MnAl$_2$TiO$_6$ in R3 was studied in PBE, where its largest spin moment on one atom equals 4.717 μB.
Within PET-MAD-S 1.6 (machine-learned potential), KLaZrTiO$_6$ in I$\bar{4}$ (-1.5% biaxial strain in the (001) plane) is found to have an energy relative to the unstrained cell of 5.479 meV/atom and a mean in-plane stress, positive in tension of -4.637 GPa.
TaAg$_3$ in Pm$\bar{3}$m was studied in PW91, where its volume equals 18.0 Å³/atom.
Within r²SCAN, PbVO$_3$ in P4mm is found to have a largest spin moment on one atom of 0.985 μB.
ScCuTe2 in P3m1 (+1% uniaxial strain along [11-20]) was studied in PBE, where its lattice constant a equals 4.234 Å, its lattice constant c equals 6.774 Å, its density equals 5.703 g/cm³, its mean distance to the nearest neighbour equals 2.671 Å, its shortest distance from Sc to its first shell of neighbours equals 2.910 Å and its longest distance from Sc to its first shell of neighbours equals 3.031 Å.
Within PET-OMat-S (machine-learned potential), ZrSi$_2$C$_2$Sn in P3m1 is found to have a lowest optical phonon at the zone centre (negative if imaginary) of 41.69 cm⁻¹.
ordered CdS$_{0.5}$Se$_{0.5}$ in P$\bar{4}$m2 (-2.4% biaxial strain in the (001) plane) was studied in Stillinger-Weber (force field), where its volume equals 25.4 Å³/atom.
Within SevenNet-0+D3(BJ) (machine-learned potential), PrBiS$_2$Cl$_2$ in P4mm is found to have a formation energy of -1.54 eV/atom.
Within r²SCAN, delafossite AgInO$_2$ in R$\bar{3}$m is found to have a calculated band gap of 0.70 eV. Measurements on it find a band gap of 1.92 eV (α, delafossite).
Within EAM (force field), CuCoPtNi in Pmmm is found to have a bulk modulus of 189 GPa.
HfVS$_4$ in Pc was studied in PBEsol, where its magnetic moment equals 0.17 μB/atom.
Li$_2$GeO$_3$ in Cmc2$_1$ (+1% biaxial strain in the (010) plane) was studied in r²SCAN, where its electron effective mass equals 0.53 m_e.
Heusler TiCo$_2$Mn (+1.2% shear strain between [110] and [001]) was studied in PBE, where its magnetic moment equals 1.24 μB/atom.
ZrSi$_2$O$_6$ in C222 was studied in mBJ, where its electron effective mass equals 4.87 m_e.
Within PBEsol, NbZrN$_2$ in P3m1 (+0.75% shear strain between [0001] and [1-100]) is found to have a density of states within about 0.2 eV of the Fermi level of 0.707 states/eV per atom, a mean Fermi velocity of 2.891 10⁵ m/s, an energy relative to the unstrained cell of 0.090 meV/atom and a shear stress of 0.288 GPa.
Within PBEsol, Li9P2N in R-3m (+3% biaxial strain in the (10-10) plane, other dimensions held) (remark: doubtful) is found to have a mean electronic relative permittivity of 5.727 and a long-wavelength refractive index (mean over directions) of 2.393.
AlN in F$\bar{4}$3m (-0.75% uniaxial strain along [111]) was studied in B3PW91, where its calculated band gap equals 4.91 eV. As measured, unstrained AlN (zinc blende, F-43m) has a band gap of 5.34 eV (indirect).
Nb2CN in Pmmm (Pmmm order) was studied in SevenNet-l3i5 (machine-learned potential), where its formation energy equals -0.74 eV/atom.
Within LDA, RuO4 in C2/c is found to have a volume of 13.0 Å³/atom.
Within PET-MAD-S 1.6+D3(BJ) (machine-learned potential), ordered ZnSe$_{0.5}$Te$_{0.5}$ in P$\bar{4}$m2 (+2% uniaxial strain along [110]) is found to have a lowest optical phonon at the zone centre (negative if imaginary) of 66.56 cm⁻¹.
LaTaO$_4$ in P$\bar{4}$m2 was studied in SevenNet-l3i5+D3(BJ) (machine-learned potential) (remark: doubtful), where its volume equals 11.3 Å³/atom. Experiment gives LaTaO4 (Cmc21) a volume of 13.63 Å³/atom (diffraction).
ZrSnS$_4$ in C2/m was studied in rev-vdW-DF2, where its formation energy equals -1.04 eV/atom.
MoSSe in P3m1 (on the lattice of HfSSe) was studied in r2SCAN+rVV10, where its mean Fermi velocity equals 1.783 10⁵ m/s.
Within PBE0, CaMgZnN2 in P2/c is found to have a calculated smallest direct gap of 3.121 eV. In the lab, CaMgZnN2 (alloy, P-3m1) shows a band gap of 2.45 eV (300 K, band-to-band photoluminescence peak).
IrCo$_3$GeSi$_3$ in R3 (at 7.5 GPa) was studied in MACE-MPA-0 (machine-learned potential), where its volume equals 11.5 Å³/atom.
Within PBE, ordered GeS$_{0.5}$Se$_{0.5}$ in R$\bar{3}$m is found to have a density of 4.983 g/cm³, a mean distance to the nearest neighbour of 2.755 Å, a lattice constant a of 3.925 Å, a lattice constant c of 19.21 Å and a mean distance from the Ge site to its 6 nearest neighbours of 2.775 Å.
Within LDA, CdNaO$_2$ in P4/mmm is found to have a density of states within about 0.2 eV of the Fermi level of 0.968 states/eV per atom and a mean Fermi velocity of 2.008 10⁵ m/s.
Within PBE, CO2 in P42/mnm (at 4.5 GPa) is found to have a volume of 8.7 Å³/atom. As measured, CO2 (Pa-3) at ambient pressure has a volume of 14.82 Å³/atom (150 K, diffraction).
Ti$_3$TaSi$_4$ in Pmmm was studied in r²SCAN, where its density equals 6.129 g/cm³, its mean distance to the nearest neighbour equals 2.595 Å, its lattice constant a equals 3.580 Å, its lattice constant b equals 4.378 Å, its lattice constant c equals 7.552 Å and its mean distance from the Ta site to its 12 nearest neighbours equals 2.782 Å.
Within rev-vdW-DF2, Ge$_2$SbGaTe$_5$ in P3m1 (+1% biaxial strain in the (0001) plane) is found to have a volume of 28.5 Å³/atom.
TlAlH$_4$ in C2/c was studied in PBE, where its lowest optical phonon at the zone centre (negative if imaginary) equals 13.25 cm⁻¹.
HfZrMn2Si2 in P-62m was studied in PBE, where its density equals 7.854 g/cm³, its mean distance to the nearest neighbour equals 2.545 Å, its lattice constant a equals 6.511 Å, its lattice constant c equals 7.528 Å and its mean distance from the Mn site to its 4 nearest neighbours equals 2.488 Å.